Simulation summary

According to GGA-PBE, Y<sub>4</sub>Fe<sub>3</sub>Rh<sub>6</sub>Si<sub>5</sub> in R-3m, #166 has a formation energy of -0.84 eV/atom. According to GGA-PBE, BaLaGaO4 in I4mm (-1.5% uniaxial strain along [001]) has a static relative permittivity of 71.4. According to GW (G₀W₀@PBE), t-HfO<sub>2</sub> has a computed direct band gap of 6.277 eV. Experiment gives HfO2 (monoclinic, P21/c) a smallest direct gap of 5.61 eV (powder, 300 K, diffuse reflectance). According to r²SCAN, TiNbH<sub>4</sub> in R-3m, #166 (remark: doubtful: it includes the strain energy of another functional's geometry) has a formation energy of -0.41 eV/atom. At the r²SCAN level, ordered Ta<sub>0.25</sub>Nb<sub>0.75</sub>N in C2/m, #12 (at 5 GPa) shows a first-shell Nb bond distance (max.) of 2.344 Å and a (V − V<sub>0</sub>)/V<sub>0</sub> of -1.535 %. At the GLLB-SC level, Hf3TiS8 in P2/m (remark: doubtful) shows an electron band mass of 0.76 m_e. At the MACE-MPA-0+D3(BJ) (machine-learned potential) level, AgAlPt3O8 in R3m (+2% biaxial strain in the (0001) plane) shows an atomic volume of 12.1 A^3/atom. According to GGA-PBEsol, Na<sub>3</sub>Li<sub>3</sub>Cl<sub>4</sub>I<sub>2</sub> in P2/m, #10 (+3% biaxial strain in the (100) plane) has a lattice parameter along the a axis of 6.796 Å, a lattice parameter b of 4.116 Å, a lattice constant c of 9.982 Å, a mass density of 2.887 g/cc, an average nearest-neighbor distance ⟨d<sub>NN</sub>⟩ of 2.705 Å and a minimum distance from Cl to its nearest neighbors of 2.570 Å.